Within revTPSS, tetragonal ordered W0.5Mo0.5S3 (space group P4/mmm) (remark: doubtful: it includes the strain energy of another functional's geometry) is found to have a formation energy from the elements of 0.07 eV per atom.
orthorhombic ordered W0.5Mo0.5Te2 (space group Pmma) was studied in LDA (remark: doubtful: it includes the strain energy of another functional's geometry), where its formation energy from the elements equals -0.14 eV per atom.
monoclinic ordered TiSSe0.25Te0.75 (space group Pm) was studied in optB88-vdW (remark: doubtful: it includes the strain energy of another functional's geometry), where its formation energy from the elements equals -1.06 eV per atom.
TiWO5 (space group I4mm) was studied in r2SCAN+rVV10, where its formation energy from the elements equals -2.57 eV per atom.
Within vdW-DF-cx, KTaO3 (space group Cmcm) (remark: doubtful: it includes the strain energy of another functional's geometry) is found to have a formation energy from the elements of -2.54 eV per atom. Measurements on KTaO3 (perovskite, Pm-3m) find a formation enthalpy of -1408 kJ/mol (powder, calorimetry).
tetragonal Sr2TiPbO6 (space group P4/mmm) was studied in MACE-MPA-0 (machine-learned potential), where its formation energy from the elements equals -2.49 eV per atom.
orthorhombic Hf2GeO6 (space group Immm) was studied in r2SCAN, where its formation energy from the elements equals -2.87 eV per atom.
tetragonal ordered Zr0.5Ti0.5O2 (space group I-4m2) was studied in MACE-MPA-0+D3(BJ) (machine-learned potential), where its formation energy from the elements equals -3.34 eV per atom. When Zr0.5Ti0.5O2 (Pbcn) is measured, the formation enthalpy is -3.4964 eV/atom (298 K).
Within MACE-MPA-0 (machine-learned potential), trigonal Ge2SbGaS5 (space group P3m1) (remark: doubtful: it includes the strain energy of another functional's geometry) is found to have a formation energy from the elements of -0.27 eV per atom.
Within PBE+U, cubic Li16EuAl12 (space group I-43m) is found to have a formation energy from the elements of -0.12 eV per atom.
ε-Ti2N (space group P42/mnm) was studied in LDA, where its formation energy from the elements equals -1.64 eV per atom. In experiments on it, the formation enthalpy is -397.4 kJ/mol (handbook value quoted as experimental).
orthorhombic titanium orthosilicate (space group Cmmm) was studied in r2SCAN+D3(BJ), where its formation energy from the elements equals -3.08 eV per atom.
tetragonal tungsten(IV) sulfide (space group P42/mnm) was studied in LDA, where its formation energy from the elements equals -0.67 eV per atom. As measured, WS2 (P63/mmc) has a formation enthalpy of -62 kcal/mol, or -0.896 eV/atom (298 K).
Within MACE-MPA-0 (machine-learned potential), hexagonal CaPt5 (space group P6/mmm) is found to have a formation energy from the elements of -0.53 eV per atom.
Within PBEsol, rhombohedral KPt2S3 (space group R-3m) is found to have a formation energy from the elements of -0.71 eV per atom.
Within PBEsol, trigonal ordered Si0.125Ge0.875 (space group P3m1) is found to have a formation energy from the elements of 0.01 eV per atom.
Within MS2, T2-Ta5B2Si (space group I4/mcm) (remark: doubtful: it includes the strain energy of another functional's geometry) is found to have a formation energy from the elements of -0.63 eV per atom.
trigonal NiZnInSn (space group P3m1) was studied in LDA (remark: doubtful: it includes the strain energy of another functional's geometry), where its formation energy from the elements equals -0.11 eV per atom.
orthorhombic LiNbSO (space group Imm2) was studied in SevenNet-l3i5 (machine-learned potential), where its formation energy from the elements equals -1.60 eV per atom.
hexagonal TaVN2 (space group P-6) was studied in LAK (remark: doubtful: it includes the strain energy of another functional's geometry), where its formation energy from the elements equals -1.14 eV per atom.
monoclinic ordered In0.5Ga0.5Se0.5Te0.5 (space group Cm) was studied in PET-OMAD-S+D3(BJ) (machine-learned potential), where its formation energy from the elements equals -0.32 eV per atom.
tetragonal Mn2NiGaN (space group P4/mmm) was studied in BLYP (remark: doubtful), where its formation energy from the elements equals -0.26 eV per atom.
monoclinic iridium diphosphide (space group P21/c) was studied in PBE, where its formation energy from the elements equals -0.74 eV per atom.
Within r2SCAN, trigonal lead magnoniobate (space group P-3m1) is found to have a formation energy from the elements of -2.29 eV per atom.
Within PBE, B2 NiMn (space group Pm-3m) is found to have a formation energy from the elements of -0.05 eV per atom.
tetragonal bismuth(III) oxyiodide (space group P4/nmm) was studied in PBE+D3(BJ), where its formation energy from the elements equals -1.19 eV per atom.
hexagonal InGaS3 (space group P63/mmc) was studied in PET-OMAD-S (machine-learned potential), where its formation energy from the elements equals -0.52 eV per atom.
Within PBE, MgCd2O3 (space group Cmc21) is found to have a formation energy from the elements of -1.55 eV per atom.
Within PBE, cubic perovskite TlNiF3 (space group Pm-3m) is found to have a formation energy from the elements of -1.71 eV per atom.
cubic ordered Zr0.5Hf0.5Fe2 (space group F-43m) was studied in PBEsol, where its formation energy from the elements equals -0.34 eV per atom.
tetragonal SrNi2B2O6 (space group I4/mcm) was studied in PBE+U, where its formation energy from the elements equals -2.33 eV per atom.
hexagonal ScMnSi (space group P-62m) (ferromagnetic) was studied in PBE, where its formation energy from the elements equals -0.63 eV per atom.